Computed values

Within DFT-PBEsol, CO2 (P21/c) is found to have a computed Eg^dir of 7.158 eV.
Within DFT (r2SCAN), HfMn3Mg8 intermetallic (No. 156) is found to have a D(E) averaged from about 0.4 eV below to about 0.4 eV above EF of 0.549 states/eV per atom, a spin polarization near the Fermi level of -38.75 % and a largest single-site spin moment (m_max) of 4.347 μ_B.
Al8PAs5Sb2 (No. 160) (-0.5% (11-20) biaxial strain) was studied in hybrid DFT (HSE06), where its volume per atom equals 24 Å3/atom.
HfAg (P4/nmm) was studied in hybrid DFT (HSE06), where its computed electronic band gap equals 0.0 eV.
Within r²SCAN+D3(BJ), C2H6Br5SeTa (Cmc21) is found to have a volume per atom of 20 Å3/atom.
Within PBEsol+SOC, VFe intermetallic (No. 123) is found to have a net magnetization of 0.8 μ_B/atom. In the lab, VFe (Pm-3m) shows a saturation moment per atom of 0.41 μB (saturation magnetisation).
Within vdW-DF-cx, magnesium cadmium mercury phosphide (MgCdHg4P4) (No. 12) (remark: doubtful: it includes the strain energy of another functional's geometry) is found to have an E_f of 0.1 eV atom⁻¹.
Within MVS, MnPdN2 (I-42d) is found to have a D(E) averaged from about 0.2 eV below to about 0.2 eV above EF of 0.787 states/eV per atom.
Within SevenNet-l3i5 (machine-learned potential), gold gallium germanide (Au2GaGe2) (No. 36) is found to have a lowest zone-centre optic mode frequency (negative when imaginary) of 24.16 cm-1.
Within hybrid DFT (HSE06), TiMo2Al2 intermetallic (No. 127) is found to have an elastic constant C33 of 350.5 GPa, an elastic constant C44 of 132.5 GPa, a polycrystalline Poisson's ratio ν (Hill average) of 0.220, a longitudinal wave speed cL in a polycrystal of 7.425 km s⁻¹, a transverse sound velocity vt of the polycrystalline aggregate of 4.449 km s⁻¹ and an elastic Debye temperature θD of 590.7 K.
A nanosheet of indium selenide (InSe) was studied in DFT-PBEsol, where its ionization potential (IP) equals 6.0 eV.
RbTiPO5 (Pna21) was studied in DFT-PBEsol, where its longest P–X distance (X = first-shell neighbor) equals 1.558 Å.
neptunium sulfide (NpS) (No. 221) was studied in MACE-MPA-0 (machine-learned potential), where its bulk modulus B0 equals 101 GPa.
KV2Br6 (P-31m) (no spin) was studied in SOGGA, where its D(E) averaged from about 0.4 eV below to about 0.4 eV above EF equals 1.287 states/eV per atom.
iron titanium silicide (Fe4TiSi3) (No. 123) was studied in v2-sregTM (remark: doubtful: the gap is so narrow that the bands may be crossed or inverted), where its computed Eg^dir equals 0.098 eV.
ScAu2Ga7 intermetallic (No. 139) was studied in DFT (r2SCAN), where its D(E) averaged from about 0.2 eV below to about 0.2 eV above EF equals 0.285 states/eV per atom.
Within r²SCAN-L, Ca2MgNi4In3 intermetallic (No. 115) is found to have a D(E) averaged from about 0.2 eV below to about 0.2 eV above EF of 0.611 states/eV per atom.
Within DFT-PBEsol, Hg2Zn4SeTe5 (No. 156) (remark: doubtful) is found to have a c lattice constant of 21.39 Å.
Sb (C2/m) was studied in rVV10, where its bulk modulus B0 equals 34 GPa. Measurements on Sb (R-3m) find a bulk modulus of 38.3 GPa (measurement temperature between 1 and 300 K).
Within hybrid DFT (HSE06), NaBa2Fe2N3 (C2/c) is found to have a computed electronic band gap of 1.8 eV.
AgCO3 (R-3c) (+3% biaxial strain in the (0001) plane) was studied in CHGNet 0.3.0 (machine-learned potential), where its energy relative to the unstrained structure equals 4.330 meV atom⁻¹ and its ⟨σ∥⟩ (tension positive) equals 2.273 GPa.
Within DFT-PBEsol, tungsten germanide (W5Ge3) (No. 140) (-2% (001) biaxial strain) is found to have a volume per atom of 15 Å3/atom.
Zr3Ga4 intermetallic (No. 71) (-1% (001) biaxial strain) was studied in DFT (r2SCAN), where its D(E) averaged from about 0.2 eV below to about 0.2 eV above EF equals 0.409 states/eV per atom, its energy relative to the unstrained structure equals 3.311 meV atom⁻¹ and its ⟨σ∥⟩ (tension positive) equals -2.735 GPa.
Pt4S (P-421c) (at 5 GPa) was studied in DFT-PBEsol, where its D(E) averaged from about 0.2 eV below to about 0.2 eV above EF equals 0.492 states/eV per atom.
C6H18SSi2 (C2/c) (at 2 GPa) was studied in r²SCAN+D3(BJ) (remark: doubtful), where its mh* (harmonic average over directions) equals 3.169 m_0.
aluminum indium nitride (Al7InN8) (No. 164) was studied in DFT-PBEsol, where its computed electronic band gap equals 3.7 eV.
Within SevenNet-l3i5 (machine-learned potential), MgCu2GeTe4 (No. 38) is found to have a volume per atom of 30 Å3/atom.
barium nickel oxide (Ba3Ni2O5) (No. 65) (lattice parameters set to Sr3Ni2O5 values) was studied in DFT (r2SCAN), where its D(E) averaged from about 0.2 eV below to about 0.2 eV above EF equals 0.409 states/eV per atom and its largest single-site spin moment (m_max) equals 0.001 μ_B.
CoNiCu6 intermetallic (No. 65) was studied in DFT (r2SCAN), where its E_f equals 0.1 eV atom⁻¹.
Within DFT-PBEsol, Ru5Mo3 intermetallic (No. 123) (remark: without LO-TO splitting) is found to have a highest phonon wavenumber at q = 0 (without LO–TO splitting) of 249 cm-1.
Sr2CuN2O8 (No. 12) was studied in PBEsol0, where its energy at which optical absorption first reaches 10 per micrometre equals 4.982 eV, its spectral reflectance at 589 nm equals 6.413 %, its index of refraction at 589 nm equals 1.678, its optical constant k at λ = 589 nm equals 0.000, its index of refraction at 193 nm equals 1.739 and its optical constant k at λ = 193 nm equals 0.150.
In3GaN2As2 (No. 25) was studied in DFT-PBEsol, where its D(E) averaged from about 0.2 eV below to about 0.2 eV above EF equals 0.189 states/eV per atom.